At the DD-RSH-CAM level, neutral Si_Ge (site 5 of 5) in ordered Ge0.75Si0.25 (C2, No. 5) (24-atom cell) shows a computed max. energy gap near EF of 0.956 eV and a computed gap between the highest occupied and lowest unoccupied levels of 0.956 eV.
At the LAK level, neutral Pb_i in PbSnSSe (P2/m, No. 10) (32-atom cell) shows a computed max. energy gap near EF of 0.330 eV and a computed gap between the highest occupied and lowest unoccupied levels of 0.330 eV.
According to HISS, Cl substituting for Br (site 2 of 6) in RbAg3Br6 (P1) (16.7% Cl) (remark: doubtful: the cells may differ in a second way, such as a distortion that only some of them made, so their differences needn't come from the stated change) has a computed max. energy gap near EF of 2.917 eV and a computed gap between the highest occupied and lowest unoccupied levels of 0.948 eV.
At the PBE0-1/3 level, Fe_Co in Li2CoGeS4 (Pc, No. 7) (1 in 4) shows a computed max. energy gap near EF of 4.576 eV, a computed gap between the highest occupied and lowest unoccupied levels of 4.576 eV, a net magnetic moment of the simulation cell (spin only) of 13 Bohr magnetons and a largest atomic spin magnetic moment of 3.606 Bohr magnetons.
In experiments on undoped LaPO4 (P21/c), the band gap is 8.7 eV. According to HISS, N_O (site 2 of 4) in monoclinic lanthanum phosphate (1 in 16) (remark: doubtful) has a computed max. energy gap near EF of 3.826 eV.
According to HISS+SOC, Al_Ga (site 5 of 7) in Ga7P3As3Sb (R3m, No. 160) (1 in 21) has a computed max. energy gap near EF of 0.706 eV and a computed gap between the highest occupied and lowest unoccupied levels of 0.706 eV.
At the HSE level, a neutral S-on-Te antisite (site 1 of 2) in Ag2Ga2STe3 (C2) (32-atom cell) shows a computed max. energy gap near EF of 1.386 eV and a computed gap between the highest occupied and lowest unoccupied levels of 1.386 eV.
At the GGA-PBEsol level, Zn_Ga in Ga2Al2AsSb3 (P-4m2, No. 115) (1 in 8) shows a computed max. energy gap near EF of 0.393 eV and a computed gap between the highest occupied and lowest unoccupied levels of 0.000 eV.
According to HSE, LaAgMo2O8 (I-4) has a computed max. energy gap near EF of 4.008 eV and a computed gap between the highest occupied and lowest unoccupied levels of 4.008 eV.
According to rVV10, Si_P in α-CuP2O4H4 (12.5% Si) has a computed max. energy gap near EF of 3.381 eV and a computed gap between the highest occupied and lowest unoccupied levels of 0.000 eV.
According to HSE, S_O (site 5 of 5) in lead zirconate (PbZrO3) (Pbam, No. 55) (1 in 24) has a computed max. energy gap near EF of 3.397 eV and a computed gap between the highest occupied and lowest unoccupied levels of 3.397 eV.
According to DD-r2SCANH, RbBaRhF6 (F-43m, No. 216) has a computed max. energy gap near EF of 7.762 eV and a computed gap between the highest occupied and lowest unoccupied levels of 7.762 eV.
At the HSE level, neutral Zn_Hg (site 3 of 3) in ordered Hg0.5Zn0.5S (Pm, No. 6) (24-atom cell) shows a computed max. energy gap near EF of 1.612 eV and a computed gap between the highest occupied and lowest unoccupied levels of 1.612 eV.
At the HSE level, Ga_Fe in Li2FeBr4 (Cmmm, No. 65) (1 in 4) (remark: doubtful: two programs disagree under PBEsol) shows a computed max. energy gap near EF of 1.429 eV.
According to HSE, GeSeTe (C2, No. 5) has a computed max. energy gap near EF of 0.980 eV and a computed gap between the highest occupied and lowest unoccupied levels of 0.980 eV.
Experimentally, FeAsO4 (P21/c) has an ordered moment of 4.01 μB (for Fe, 4.2 K, time-of-flight neutron powder diffraction). According to HSE, ferric arsenate (FeAsO4) (P-1, No. 2) has a computed max. energy gap near EF of 4.148 eV, a computed gap between the highest occupied and lowest unoccupied levels of 4.148 eV and a largest atomic spin magnetic moment of 4.076 Bohr magnetons.
As measured, undoped Cu2CdSnS4 (tetragonal, I-42m) has a band gap of 1.39 eV. According to PBE0, Hg substituting for Cd in stannite Cu2CdSnS4 (I-42m) (1 in 4) has a computed max. energy gap near EF of 1.582 eV and a computed gap between the highest occupied and lowest unoccupied levels of 1.582 eV.
When LaTaN2O (phase not stated) is measured, the optical gap is 2.0 eV (powder, diffuse reflectance onset). According to HISS, LaTaN2O (P21/m) has a computed max. energy gap near EF of 3.858 eV and a computed gap between the highest occupied and lowest unoccupied levels of 3.858 eV.
At the r²SCAN level, La3CoGaS7 (P63) shows a computed max. energy gap near EF of 0.469 eV and a computed gap between the highest occupied and lowest unoccupied levels of 0.469 eV.
In experiments on undoped Ca2Sb2O7 (Imma), the band gap is 3.6 eV (powder). According to HSE, S_O (2-fold site) in weberite-type calcium pyroantimonate (1 in 28) has a computed max. energy gap near EF of 3.321 eV and a computed gap between the highest occupied and lowest unoccupied levels of 3.321 eV.
At the HSE level, As_Se (site 3 of 3) in a sheet of ordered ZrS0.5Se1.5 (1 in 18) (remark: doubtful: the k-mesh, or the interpolation on it, may be too coarse) shows a computed max. energy gap near EF of 1.064 eV.
According to DD-PBE0, ordered Hf0.5Zr0.5O2 (I4_1/amd, No. 141) has a computed max. energy gap near EF of 5.202 eV and a computed gap between the highest occupied and lowest unoccupied levels of 5.202 eV.
According to DD-PBE0, InGa3Al2N6 (P2, No. 3) has a computed max. energy gap near EF of 3.135 eV and a computed gap between the highest occupied and lowest unoccupied levels of 3.135 eV.
Experiment gives Si3N4 (P31c) an optical gap of 5.6 eV (powder, diffuse reflectance edge). At the LDA level, alpha-Si3N4 (P31c) shows a computed max. energy gap near EF of 4.630 eV and a computed gap between the highest occupied and lowest unoccupied levels of 4.630 eV.